HfNbTi2Si4 (Pmmm), under 6 GPa / r2SCAN / theoretical energy gap 0.00 eV
Ni2P2S3Se3 (R3) / HSE06 / theoretical energy gap 2.50 eV
rhombohedral KNbO3 (R3m) / GW (G0W0 from PBE) / theoretical energy gap 3.85 eV
Al3AsSb2 (I-4m2) / PBE0 / theoretical energy gap 2.27 eV
AlB3N4 (Pmm2) / HSE06@PBE / theoretical energy gap 4.07 eV
CoPbH3 (Cmcm), under 1 GPa / rVV10 / theoretical energy gap 0.00 eV
Pb2LuNbO6 (Fm-3m) / PBEsol / theoretical energy gap 2.31 eV
TaVO5 (P2/m) / PBEsol / theoretical energy gap 0.80 eV
Ba2ScNbO6 (P4/mmm) / PBE / theoretical energy gap 0.41 eV
4H-SiC, +0.75% biaxial strain parallel to (0001) / WC / theoretical energy gap 2.16 eV; vs observed: unstrained SiC (4H, P63mc): band gap 3.2 eV (298 K)
InGa2PAs2 (Imm2), -3% biaxial strain parallel to (001) / HSE06@PBE / theoretical energy gap 1.18 eV
PbCdSSe (R3m) / r2SCAN / theoretical energy gap 0.88 eV
CrNbN2 (R-3m), under 5 GPa / PBE / theoretical energy gap 0.00 eV
Mg2Bi2Te5 (P-3m1) / HSE06 (remark: doubtful: the step to a band edge, which was taken from another method's bands, may not hold here) / theoretical energy gap 0.00 eV
ZrPtS2Se2 (P3m1) / HSE06 / theoretical energy gap 0.52 eV
AuInSn3 (Cc), -1% strain applied along the [001] axis / PBE / theoretical energy gap 0.00 eV
Sn2Si3 (Cm) / PBE0@PBE / theoretical energy gap 1.44 eV
NdFeO3 (Pm-3m), under 10 GPa / PBEsol (remark: not the ground state) / theoretical energy gap 0.00 eV; vs observed: NdFeO3 (orthorhombic, Pnma) at ambient pressure: optical gap 2.06 eV
Re2CoB2 (P4/mbm) / r2SCAN / theoretical energy gap 0.00 eV
diamond cubic Si (Fd-3m) / HSE06 / theoretical energy gap 1.17 eV; vs observed: band gap 1.1 eV (bulk)
AgAlSeS (I212121), -1% biaxial strain parallel to (001) / HSE06 / theoretical energy gap 2.72 eV
NaBiHf2O6 (P4/mmm), under 20 GPa / PBE0@PBE / theoretical energy gap 4.55 eV
Pb2NCl (R-3m) / optB88-vdW / theoretical energy gap 0.00 eV
rutile MgF2 (P42/mnm), -2% biaxial strain parallel to (001) / PW91 / theoretical energy gap 7.05 eV; vs observed: unstrained MgF2 (P42/mnm): band gap 12.4 eV (reflectance)
SrCd3O4 (Pm-3m) / LDA+U / theoretical energy gap 0.00 eV
PbSrZr2O6 (Amm2), constrained to the BaSrZr2O6 lattice / r2SCAN / theoretical energy gap 3.86 eV
Ge2STe (Cm), -3% uniaxial strain along [010] / GW (G0W0 from PBEsol) / theoretical energy gap 0.20 eV
Ir7Pt (Cmmm), +2.4% biaxial strain in the (010) plane / r2SCAN / theoretical energy gap 0.00 eV
CoNiAu2Sn4 (P2/m) / LDA / theoretical energy gap 0.00 eV
Na4Ga4SSe7 (P3m1) / r2SCAN / theoretical energy gap 0.00 eV
LiO (P-62m) / HSE06@PBE / theoretical energy gap 4.21 eV; vs observed: LiO (P63/mmc): optical gap 3.0 eV (powder, 295 K, UV/Vis diffuse reflectance)
AlN (P-6m2) / HSE06@PBE / theoretical energy gap 1.27 eV; vs observed: AlN (wurtzite, P63mc): band gap 6.2 eV (300 K, direct)